Simulation summary

| compound | space group | case | functional | remark | result | lab value |
|---|---|---|---|---|---|---|
| Pb4C3Ge | P-4m2 | -1% biaxial strain in the (001) plane | SevenNet-0 (machine-learned potential) | doubtful: it relaxed to a cell whose proportions differ from the given one's by over 8% | energy relative to the unstrained cell 0.841 meV/atom; mean in-plane stress, positive in tension -0.601 GPa | - |
| hexagonal zinc sulphide | - | - | Stillinger-Weber (force field) | without LO-TO splitting | highest zone-center phonon 474 cm⁻¹ | ZnS (F-43m): highest zone-centre phonon = 277 cm⁻¹ (Raman scattering at room temperature) |
| Ca3BAsO3 | No. 194 | - | r2SCAN+D3(BJ)-ATM | - | calculated smallest direct gap 2.746 eV | - |
| marcasite-type osmium diantimonide | - | - | DFT (LDA) | doubtful: the gap is so narrow that the bands may be inverted | hole mass (harmonic mean over directions) 0.409 m_e | - |
| Sr2ZnN2 | I4/mmm | +1% biaxial strain in the (100) plane | GLLB-SC | - | electron effective mass 0.42 electron masses | - |
| ordered In0.25Ga0.75As | No. 38 | +1.5% biaxial strain in the (001) plane | DFT-PBEsol | without LO-TO splitting | highest zone-center phonon 246 cm⁻¹ | - |
| strontium calcium titanium oxide (SrCaTi2O6) | No. 121 | at 4 GPa | DFT-PBEsol | - | change in volume -2.076 % | - |
| Ca6N2SbAs | No. 225 | -1.2% biaxial strain in the (110) plane | DFT-PBE | - | volume 22.0 Å³ per atom | - |
| Sb2SeTe2 | - | ultrathin sheet | DFT-HSE06 | doubtful | ionization energy 5.75 eV | - |
| Ni-Pd-Sn compound Ni3Pd3Sn2 | No. 25 | - | PET-OMat-S (machine-learned potential) | - | lowest optical phonon at the zone centre (negative if imaginary) 85.27 cm⁻¹ | - |
| B1 niobium monocarbide | - | - | DFT-r2SCAN | - | volume 11.2 Å³ per atom | volume = 11.16 Å³/atom (diffraction) |
| CoNiSi2 | Pmn21 | -2% biaxial strain in the (100) plane | DFT-PBE | - | longest distance from Co to its first shell of neighbours 2.741 Å; strain normal to the (100) plane 3.647 % | - |
| Mg-Li-Sn compound MgLi2Sn | No. 225 | - | DFT-PBE | - | density 3.496 g/cm³; mean distance to the nearest neighbour 2.893 Å; lattice constant a 6.680 Å; mean distance from the Li site to its 8 nearest neighbours 2.893 Å | a = 6.764 Å |
| WSiC2 | P3m1 | P3m1 order with 38% unlike pairs | DFT-PBEsol | - | density 8.501 g/cm³; mean distance to the nearest neighbour 1.932 Å; lattice constant a 3.091 Å; lattice constant c 22.28 Å | - |
| MgCd3 | Pm-3m | - | PET-MAD-S 1.6 (machine-learned potential) | - | bulk modulus 50 GPa | MgCd3 (P63/mmc): bulk modulus = 40.1 GPa (Voigt average from measured stiffnesses) |
| yttrium gallium nitride (YGa3N4) | No. 65 | - | DFT-r2SCAN | doubtful | density of states within about 0.2 eV of the Fermi level 0.022 states/eV per atom | - |
| NiAs-type nickel bismuthide | - | +2% uniaxial strain along [0001], other dimensions held | DFT-PBEsol | - | lowest optical phonon at the zone centre (negative if imaginary) 93.07 cm⁻¹ | - |
| Mg-Mn-Sn compound MgMn6Sn6 | No. 191 | spins alternating (0001) planes | DFT-PBE | - | magnetic moment 0.00 μB per atom | - |
| Mn-Co-Pd-Ni compound MnCoPdNi | No. 47 | - | DFT (LDA) | - | density of states within about 0.2 eV of the Fermi level 1.405 states/eV per atom; mean Fermi velocity 2.208 10⁵ m/s; spin polarisation near the Fermi level -13.48 %; largest spin moment on one atom 3.064 μB | - |
| V2CN | No. 164 | +1% uniaxial strain along [0001] | CHGNet 0.3.0 (machine-learned potential) | - | volume 8.8 Å³ per atom | - |
| Fe4C | Pm-3m | - | DFT-PBEsol | - | calculated band gap 0.00 eV | - |
| tantalum tungsten molybdenum phosphide (TaWMo2P4) | No. 38 | +1% biaxial strain in the (001) plane | DFT-r2SCAN | - | lattice constant a 3.285 Å; lattice constant b 6.502 Å; lattice constant c 11.20 Å; density 9.445 g/cm³; mean distance to the nearest neighbour 2.473 Å; shortest distance from P to its first shell of neighbours 2.463 Å | - |
| wurtzite CdS | P63mc | +1.6% biaxial strain in the (0001) plane, other dimensions held | DFT-PBE | doubtful | static dielectric constant 10.6 | unstrained CdS (P63mc): static permittivity = 9.02 (300 K, for shear acoustic mode) |
| SnHfS2Te2 | No. 156 | - | PBE+D3(BJ) | - | volume 26.3 Å³ per atom | - |